Computed values

Q: What does PBEsol give for YCrPt6 in No. 123?
A: The cell volume per atom is 15.6 Å³/atom.

Task: estimate the PBEsol result for Si3Ta2C2N3 in No. 160 (pressure: 16 GPa).
Answer: cell volume per atom 8.6 Å³/atom

Task: estimate the HSE06 result for Mo6Ru7 in No. 166.
Answer: cell volume per atom 14.6 Å³/atom

Q: What does PBEsol give for Nb6V in No. 148?
A: The cell volume per atom is 16.9 Å³/atom.

In the lab, unstrained HgO (Pnma) shows a volume of 16.07 Å³/atom (diffraction).
Task: estimate the PET-OMat-S+D3(BJ) (machine-learned potential) result for montroydite (HgO) in No. 62 (biaxially strained by -0.8% in the (010) plane).
Answer: cell volume per atom 16.8 Å³/atom

Task: estimate the r2SCAN result for Zr2Ti2Si3 in No. 12.
Answer: cell volume per atom 17.0 Å³/atom

Task: estimate the r2SCAN result for SiTe2 in No. 140.
Answer: cell volume per atom 26.8 Å³/atom

Task: estimate the PET-OMat-S (machine-learned potential) result for LaPd4Al3 in No. 12 (biaxially strained by +2% in the (0001) plane).
Answer: cell volume per atom 18.3 Å³/atom

Experimentally, unstrained TiPt (Pm-3m) has a volume of 16.26 Å³/atom (diffraction).
Task: estimate the PET-MAD-S 1.6 (machine-learned potential) result for B19 TiPt in Pmma (-2% biaxial strain in the (100) plane).
Answer: cell volume per atom 15.0 Å³/atom

Task: estimate the PET-OMat-S (machine-learned potential) result for HfTiRuNi in No. 99.
Answer: cell volume per atom 15.3 Å³/atom

Q: What does HISS give for Sr2CuAuIn4 in No. 38?
A: The cell volume per atom is 25.2 Å³/atom.

Q: What does SCAN give for Ni7GaAs2 in No. 139?
A: The cell volume per atom is 12.1 Å³/atom.

In the lab, unstrained MgGeO3 (R-3) shows a volume of 9.67 Å³/atom (diffraction).
Q: What does PBEsol give for ilmenite-type MgGeO3 in R-3 (-0.5% uniaxial strain along [0001])?
A: The cell volume per atom is 9.7 Å³/atom.

Task: estimate the PBEsol result for ordered Sc0.375Ga0.125Al0.5N in No. 8 (biaxially strained by +1% in the (010) plane).
Answer: cell volume per atom 12.0 Å³/atom

Task: estimate the r2SCAN result for InGa5P2Sb4 in No. 156 (pressure: 1 GPa) (remark: doubtful: the cell may not be fully relaxed).
Answer: cell volume per atom 26.5 Å³/atom

Task: estimate the PBEsol result for Ag5PO4F2 in No. 38 (+3% axial strain in the [100] direction).
Answer: cell volume per atom 13.6 Å³/atom

Task: estimate the r2SCAN result for P2S2Se in No. 71.
Answer: cell volume per atom 18.6 Å³/atom

Q: What does r2SCAN give for Ca3Au2Hg2Sb4 in No. 164?
A: The cell volume per atom is 27.2 Å³/atom.

Task: estimate the EAM (force field) result for Co3Pt2Cu in No. 12 (biaxially strained by -0.75% in the (001) plane).
Answer: cell volume per atom 12.1 Å³/atom

Experiment gives unstrained Zn2SiO4 (Imma) a volume of 9.90 Å³/atom (diffraction).
Task: estimate the HSE06 result for Zn2SiO4-V in Imma (+3% biaxial strain in the (001) plane).
Answer: cell volume per atom 10.2 Å³/atom

Task: estimate the r2SCAN result for CoCu2Al4 in No. 65.
Answer: cell volume per atom 13.5 Å³/atom

In the lab, In2Ge2O7 (C2/m) shows a volume of 12.54 Å³/atom (diffraction).
Task: estimate the HSE06 result for cubic In2Ge2O7.
Answer: cell volume per atom 10.4 Å³/atom

Q: What does EAM (force field) give for W5Ta in No. 123?
A: The cell volume per atom is 16.1 Å³/atom.

When CaGeO3 (P-1) is measured, the volume is 14.31 Å³/atom (diffraction).
Task: estimate the rigid-ion Morse (force field) result for CaGeO3 wollastonite in P-1.
Answer: cell volume per atom 14.4 Å³/atom

Measurements on Cr5B3 (I4/mcm) find a volume of 9.91 Å³/atom (diffraction).
Q: What does HSE06 give for Cr5B3 in No. 140?
A: The cell volume per atom is 8.8 Å³/atom.

Task: estimate the PET-OMAD-S (machine-learned potential) result for Sn3Ge3STe5 in Cm.
Answer: cell volume per atom 27.5 Å³/atom

Q: What does r2SCAN give for Zr2BN in Cmcm?
A: The cell volume per atom is 12.9 Å³/atom.

When unstrained Y2Si2O7 (C2/m) is measured, the volume is 12.91 Å³/atom (100 K, diffraction).
Q: What does PET-MAD-S 1.6 (machine-learned potential) give for Y2Si2O7 in No. 227 (+0.5% axial strain in the [110] direction)?
A: The cell volume per atom is 10.1 Å³/atom.

Q: What does PBEsol give for NbRu3 in No. 139 (-2.4% axial strain in the [001] direction)?
A: The cell volume per atom is 14.2 Å³/atom.

Q: What does r2SCAN+D3(BJ) give for Mo3Se4Te2 in P3m1?
A: The cell volume per atom is 22.7 Å³/atom.

Q: What does PBEsol give for CaBi2O6 in No. 162?
A: The cell volume per atom is 14.8 Å³/atom.

Task: estimate the r2SCAN result for Co3AgAl4 in No. 123.
Answer: cell volume per atom 12.5 Å³/atom